Computed values

compound; symmetry; system; functional; result; measured
RhPdBe2; Cmmm; -; DFT (r2SCAN); "volumetric mass density 8.75 g cm⁻³; formation energy with respect to competing phases -9 meV atom⁻¹; cohesive energy 4.95 eV per atom; electronic DOS g(EF) 0.24 per eV per atom"; -
Sn5Sb4Te3; P3m1; -; r2SCAN+rVV10; "flat-surface solar absorptance 24 %; plasmonic FOM (−Re ε/Im ε) at 633 nm 0.67; R at 633 nm 74 %; luminous transmittance in daylight (10 nm film) 12 %; polarization-dependent reflectance difference (633 nm) 1 points; ⟨ε2^inter⟩ (λ = 800–2500 nm) 61.1"; -
ZnGa2O4; Pbam; -; r2SCAN, averaged at 300 K; avg. mh* 1.495 m0; -
RbHgScSe3; Cmcm; -; r2SCAN+rVV10; "lowest optical phonon frequency at Γ 32 cm-1; highest phonon frequency at Γ with the non-analytical term correction 262 cm-1"; -
Ti2O3S; C2/m; -; DFT (r2SCAN); "volumetric mass density 3.36 g cm⁻³; formation energy with respect to competing phases 32 meV atom⁻¹; cohesive energy 6.31 eV per atom"; -
LiCu2; I4/mmm; -; DFT (r2SCAN); room-temperature resistivity 4.1 μΩ·cm; -
ZrHCl2; Cmcm; -; DFT (r2SCAN); "width of the transparency window above the lowest plasmon 0.92 eV; width of the photon-energy range with indefinite permittivity 1.92 eV; metric chroma (C*) 37; color coordinate L* 53; a* 20; CIELAB yellow-blue coordinate b* 30"; -
Rb2BaSnF6; R3; -; DFT (r2SCAN); formation energy with respect to competing phases 97 meV atom⁻¹; -
KBaCoF6; F-43m; -; Boltzmann equation in r2SCAN+U; lattice thermal conductivity anisotropy κ_max/κ_min at 300 K (r2SCAN+U, BTE) 1.00; -
Bi3O2SI3; P4mm; -; r2SCAN+rVV10; "splitting between the top two valence bands at the VBM 0.56 eV; smallest splitting between the lowest and next conduction bands near the conduction band minimum 0.81 eV; minimum energy spacing between the highest and second-highest valence bands near the band edge 0.11 eV; mean effective mass m* of the heavier charge carrier 0.53 m0"; -
Hf2TaN4; C2/m; -; r2SCAN, for the best-conducting or the mean polarisation; lowest plasmon energy (best-conducting or mean polarization) 16.30 eV; -
Zr3NiO; Cmcm; -; DFT (r2SCAN); "flat-surface solar absorptance 44 %; plasmonic FOM (−Re ε/Im ε) at 633 nm 0.08; R at 633 nm 57 %; luminous transmittance in daylight (10 nm film) 25 %"; -
CaOsO3; Cmcm; -; DFT (r2SCAN); "largest site-resolved magnetic moment 0.85 Bohr magnetons; spontaneous magnetization 0.00 T; ferromagnetic stabilization energy relative to the lowest competing magnetic order -135 meV per magnetic atom"; -
LiScSiAs; P4/nmm; -; DFT (r2SCAN); net spin moment 0.00 μB per atom; -
CsCuMoO4; F-43m; -; hybrid DFT (HSE06); ΔEf -1.71 eV per atom; -
ScAuGe; P63mc; element: Au; PBEsol, harmonic; "lowest zone-centre optic phonon wavenumber calculated with PBEsol (negative when imaginary) 73 cm-1; highest Γ-point phonon frequency without LO-TO splitting (PBEsol) 256 cm-1; PBEsol frequency of the softest cell-doubling mode (negative values denote imaginary modes) 51 cm-1; most negative imaginary-mode wavenumber calculated with the PBEsol functional (0 if none) 0 cm-1; highest phonon frequency calculated with PBEsol 256 cm-1; average phonon frequency (PBEsol) 151 cm-1"; -
Tl2CdSiTe4; I-42m; -; r2SCAN+rVV10; "volumetric mass density 6.99 g cm⁻³; formation energy with respect to competing phases -28 meV atom⁻¹; cohesive energy 2.96 eV per atom"; density 7.075 g/cm³ (tetragonal, X-ray density)
Li2MoO3(TeO3); R3; -; hybrid DFT (HSE06); computed minimum vertical gap between the valence and conduction bands 3.78 eV; -
LaNi3H6; R-3m; -; DFT (r2SCAN); average volume per atom 8.3 Å^3/atom; -
perovskite BaZrS3; Pnma; -; r2SCAN+rVV10; computed VBM–CBM gap 1.32 eV; band gap 1.7 eV (distorted perovskite, powder, photoluminescence and diffuse reflectance)
K2Sc2Se3S; Pm; -; r2SCAN+rVV10; average volume per atom 24.9 Å^3/atom; -
Pd3Tl2Bi; P6/mmm; -; r2SCAN+rVV10; net spin moment 0.00 μB per atom; -
Li2ReRuP2; P-4m2; -; DFT (r2SCAN); "highest zone-centre vibrational wavenumber excluding the longitudinal-optical (LO) shift 388 cm-1; wavenumber of the softest optical phonon 139 cm-1; RMS phonon frequency 282 cm-1"; -
B2 MgAg; Pm-3m; -; DFT (r2SCAN); "volumetric mass density 6.09 g cm⁻³; cohesive energy 2.50 eV per atom; electronic DOS g(EF) 0.27 per eV per atom"; density 6.089 g/cm³ (beta', single crystal, 150 K)